Calculated properties

Sb$_{3}$InTe$_{6}$ [#166], R$\bar{3}$m ordered phase, 17% dissimilar pairs by r2SCAN+D3(BJ) => density 6.388 g/cm³, mean distance to the nearest neighbour 3.004 Å, lattice constant a 4.278 Å, lattice constant c 122.6 Å
BaMnCO$_{3}$F$_{2}$ [#176], FM state by HSE06+BSE => binding energy of the lowest direct exciton 1.768 eV, refractive index at 589 nm with excitons 1.666
calcium orthovanadate [#12], under uniaxial strain of -2.25% in the [010] direction by HLE16 (remark: doubtful) => hole mass (harmonic mean over directions) 3.158 m_e
SiIBr$_{2}$ [#12] by HSE06+D3 => mean distance from the Si site to its 4 nearest neighbours 2.294 Å
LaMn2GeSi [I4mm], +0.5% biaxial strain in the (001) plane by WC => net moment 0.70 μB/atom
LiLa$_{2}$AgO$_{2}$Se$_{2}$ [#115] by DFT-PBEsol => energy of formation -2.28 eV/atom
C$_{4}$H$_{5}$N$_{3}$Se [#2], at 1.5 GPa by PET-OMat-S+D3(BJ) (machine-learned potential) (remark: without LO-TO splitting) => top optical phonon 3140 cm-1
Fe$_{5}$B$_{2}$Si [#140] by PET-OMat-S (machine-learned potential) => volume 9.7 Å³/atom
In3BN2P2 [P3m1] by DFT-PBEsol => density of states within about 0.2 eV of the Fermi level 0.108 states/eV per atom
manganese aluminum germanide [#59], +−+− spin arrangement by DFT-HSE06 => theoretical band gap 0.00 eV; vs expt.: MnAlGe (P4/nmm): band gap = 0 eV (metallic, no gap)
Sr$_{2}$TeCl$_{2}$ [#166], keeping the Sr$_{2}$TeBr$_{2}$ lattice by DD-PBE0 => theoretical band gap 4.75 eV
NiAs-type PtSn [#194], +0.75% (11$\bar{2}$0) biaxial strain by DFT (LDA) => density of states within about 0.2 eV of the Fermi level 0.399 states/eV per atom, mean Fermi velocity 9.003 10⁵ m/s
Cu$_{2}$SnSiP$_{4}$ [#40] by DFT-PBEsol => energy relative to the I-4 order 8.879 meV/atom
CuAg [P21/m] by DFT-PBEsol => density of states within about 0.2 eV of the Fermi level 0.299 states/eV per atom, mean Fermi velocity 9.934 10⁵ m/s, shear modulus (Hill average) 27.91 GPa, Young's modulus (Hill average) 78.43 GPa, Poisson's ratio (Hill average) 0.405, longitudinal speed of sound in a polycrystal 4.157 km/s
WFe$_{3}$Si$_{2}$ [#123] by PBEsol+DMFT => theoretical band gap 0.00 eV
YInCu$_{2}$Te$_{4}$ [#10] by MACE-MPA-0+D3(BJ) (machine-learned potential) => volume 26.7 Å³/atom